## C<sub>4</sub>Na<sub>3</sub>Pt<sub>2</sub>Rb (space group P2<sub>1</sub>/m, no. 11)
DFT (r2SCAN) results
volume: 20 Å³ per atom

## NiSeTe (space group P2<sub>1</sub>3, no. 198)
DFT (r2SCAN) results
volume: 19 Å³ per atom

## AlCo<sub>4</sub>Fe<sub>2</sub>Si (space group P4/mmm, no. 123)
DFT (PBE) results
magnetic moment: 1.3 μB per atom
measured: Co2FeAl0.5Si0.5 (alloy, Heusler, Fm-3m): saturation moment per atom 1.38 μB (epitaxial film, low temperature, SQUID magnetometry)

## CsZr2Se6 (space group Immm), wavelength: 633, thickness: 10
r2SCAN, for the best-conducting or the mean polarisation results
energy of the lowest plasmon for the best-conducting or the mean polarisation: 14.43 eV
photon energy at which transitions between bands give an ε2 of 1 for the best-conducting or the mean polarisation: 1.46 eV

## Be<sub>5</sub>Na<sub>2</sub>P<sub>4</sub> (space group P-4m2, no. 115)
DFT (PBE) results
magnetic moment: 0.0 μB per atom

## breathing pyrochlore Cr<sub>4</sub>InLiO<sub>8</sub>
DFT (r2SCAN) results
magnetic moment: 0.0 μB per atom

## BBe<sub>9</sub>NO<sub>9</sub> (space group Cm, no. 8)
DFT (r2SCAN) results
magnetic moment: 0.0 μB per atom

## K<sub>3</sub>O<sub>10</sub>Sc<sub>3</sub>Zr<sub>2</sub> (space group C2/m, no. 12)
r2SCAN+rVV10 results
bulk modulus: 86 GPa

## Rb2FeI4 (space group P-1)
r2SCAN+U+rVV10 results
volume: 43 Å³ per atom

## antifluorite BBe<sub>2</sub> (space group Fm-3m, no. 225)
DFT (r2SCAN) results
volume: 8 Å³ per atom
measured: volume 8.49 Å³/atom (diffraction)

## TaVW (space group I4mm, no. 107)
DFT (r2SCAN) results
magnetic moment: 0.0 μB per atom

## Ge<sub>4</sub>H<sub>7</sub>P<sub>3</sub> (space group P1, no. 1)
DFT (r2SCAN) results
volume: 16 Å³ per atom

## CoPt<sub>2</sub>Se<sub>4</sub> (space group Fd-3m, no. 227), j: 0.44, double counting: fixed, kelvin: 600
PBEsol+DMFT at 600 K with J = 0.44 eV and a fixed double counting results
magnetic ions' share of the states at the poorer edge of the gap by DMFT, taken as 0 if there is no gap or a wide band sets it: 0.0 %

## triclinic Al<sub>11</sub>Mn<sub>4</sub>
DFT (r2SCAN) results
largest atomic moment: 2.62 μB
magnetisation: 0.12 T
size of the spin polarisation at Fermi level: 10 %

## AsLi<sub>7</sub>O<sub>10</sub>Si<sub>2</sub> (space group P2<sub>1</sub>, no. 4)
DFT (r2SCAN) results
magnetic moment: 0.0 μB per atom

## Ca<sub>2</sub>Lu<sub>2</sub>OSi<sub>2</sub> (space group I4/mmm, no. 139)
DFT (r2SCAN) results
formation energy: -1.4 eV per atom

## Cd<sub>2</sub>Pd<sub>2</sub>Sr (space group I4/mmm, no. 139)
DFT (r2SCAN) results
magnetic moment: 0.0 μB per atom

## Ca<sub>3</sub>Cs<sub>2</sub>Sb<sub>4</sub>Sn (space group P4<sub>2</sub>/mcm, no. 132)
DFT (PBE) results
volume: 43 Å³ per atom

## AgBiTe<sub>2</sub> (space group P2/m, no. 10)
r2SCAN+rVV10 results
bulk modulus: 41 GPa

## Li3Rh4B4 (space group P-1)
DFT (r2SCAN) results
formation energy: -0.4 eV per atom

## Mn2FeSi (space group I-4m2)
DFT (r2SCAN) results
magnetic moment: 0.3 μB per atom

## CuGd<sub>2</sub>P<sub>2</sub> (space group P6<sub>3</sub>/mmc, no. 194)
DFT (r2SCAN) results
density: 7.32 g/cm³
energy above competing phases: 32 meV/atom
cohesive energy: 5.14 eV/atom
states at Fermi level: 0.29 per eV per atom

## AlLiNi<sub>3</sub>O<sub>5</sub> (space group Cm, no. 8)
DFT (r2SCAN) results
volume: 9 Å³ per atom

## I<sub>2</sub>Lu<sub>3</sub>NaO<sub>4</sub> (space group Cmcm, no. 63)
DFT (PBE) results
volume: 21 Å³ per atom